Simulation summary

HSE06 hybrid DFT predicts that a C40 Si2Ta(11-20) slab (No. 181) (7.9 Å thick film) has a calculated band gap of 0.00 eV. Experimentally, bulk Si2Ta (P6422) has a band gap of 0 eV (a metal, no gap).
GGA-PBEsol predicts that a neutral C monovacancy (V_C) in C2Ge2Si3Sn (No. 42) (32-atom simulation cell, with respect to the elemental phases) has a formation energy of 0.11 eV.
MS2 predicts that neutral interstitial O (O_i) in Rh5Ru4 (No. 139) (in the rhodium-rich limit, using a cell of 27 atoms) (remark: doubtful: it includes the strain energy of another functional's geometry) has a formation energy of 1.26 eV.
GGA-PBEsol predicts that a NaO4S(001) slab (No. 2) (11.5 Å thick film) has an ionization energy of 7.23 eV.